DFT results

At the r2SCAN level, ZnZrRh in P4/nmm shows an a-axis lattice constant of 3.261 Å, a c-axis length of 9.247 Å, a density of 8.767 g/cm^3, a ⟨dNN⟩ of 2.693 Å and a mean separation ⟨d⟩ between zinc and its 14 closest neighbors of 2.860 Å.
At the r2SCAN level, ordered Mg0.4Cd0.6S0.2Se0.8 in R3m ((0001) biaxial strain, ε = +1.5%) shows an a-axis lattice constant of 4.308 Å, a c-axis length of 51.42 Å, a density of 4.423 g/cm^3, a ⟨dNN⟩ of 2.595 Å, a min. Mg–1NN distance of 2.562 Å and a longest Mg–X distance (X = first-shell neighbor) of 2.600 Å.
At the r2SCAN level, Sc3Pt2In in P4/mmm shows an a-axis lattice constant of 3.325 Å, a c-axis length of 10.51 Å, a density of 9.143 g/cm^3 and a ⟨dNN⟩ of 2.873 Å.
According to r2SCAN, cubic perovskite BaOsO3 (at 4 GPa) has an a-axis lattice constant of 3.988 Å, a density of 9.829 g/cm^3, a ⟨dNN⟩ of 2.159 Å, a min. O–1NN distance of 1.994 Å, a longest O–X distance (X = first-shell neighbor) of 1.994 Å and a volumetric strain of -1.885 %. When BaOsO3 (Pm-3m) at ambient pressure is measured, a = 4.026 Å (polycrystal).
According to r2SCAN, TaWMo2N4 in P-3m1 has an a-axis lattice constant of 2.854 Å, a c-axis length of 11.56 Å, a density of 12.48 g/cm^3, a ⟨dNN⟩ of 2.172 Å, a min. Ta–1NN distance of 2.246 Å and a longest Ta–X distance (X = first-shell neighbor) of 2.246 Å.
At the r2SCAN level, Ba2WO5 in Pnma (under uniaxial strain of +1% in the [001] direction) shows an a-axis lattice constant of 7.397 Å, a cell parameter along the b axis of 5.721 Å, a c-axis length of 11.65 Å, a density of 7.255 g/cm^3, a ⟨dNN⟩ of 2.097 Å and a min. O–1NN distance of 1.835 Å. Experiment gives Ba2WO5 (Pnma) a = 7.383, b = 5.714, c = 11.47 Å (single crystal, single-crystal X-ray diffraction, on the paper's own axes).
According to r2SCAN, ordered In0.5Al0.5As0.25Sb0.75 in P-4m2 has an a-axis lattice constant of 4.419 Å, a c-axis length of 12.52 Å, a density of 4.915 g/cm^3 and a ⟨dNN⟩ of 2.674 Å.
At the HSE06 level, Ba2LaBiO6 in C2/m (under uniaxial strain of -4.5% in the [010] direction) shows an a-axis lattice constant of 10.76 Å, a cell parameter along the b axis of 5.909 Å, a c-axis length of 6.353 Å, a density of 7.213 g/cm^3, a ⟨dNN⟩ of 2.242 Å and a min. La–1NN distance of 2.335 Å.
At the HSE06 level, Ag3PS4 in Pmn21 shows an a-axis lattice constant of 7.753 Å, a cell parameter along the b axis of 6.882 Å, a c-axis length of 6.595 Å, a density of 4.557 g/cm^3 and a ⟨dNN⟩ of 2.239 Å. Experiment gives it a = 7.638, b = 6.853, c = 6.498 Å (single crystal, 296 K, single-crystal XRD, on the paper's own axes).
At the HSE06 level, ordered PbSe0.75Te0.25 in Cmmm shows an a-axis lattice constant of 8.853 Å, a cell parameter along the b axis of 12.52 Å, a c-axis length of 4.427 Å, a density of 8.075 g/cm^3, a ⟨dNN⟩ of 3.098 Å and a mean separation ⟨d⟩ between selenium and its 6 closest neighbors of 3.109 Å.
At the r2SCAN level, BaTiN2 in I-42d (at 5 GPa) shows an a-axis lattice constant of 5.744 Å, a c-axis length of 7.883 Å, a density of 5.444 g/cm^3, a ⟨dNN⟩ of 2.111 Å, a min. Ti–1NN distance of 1.905 Å and a longest Ti–X distance (X = first-shell neighbor) of 1.905 Å.
At the r2SCAN level, AgCuZnGeTe4 in I-4 shows an a-axis lattice constant of 6.130 Å, a c-axis length of 12.29 Å, a density of 5.897 g/cm^3 and a ⟨dNN⟩ of 2.607 Å.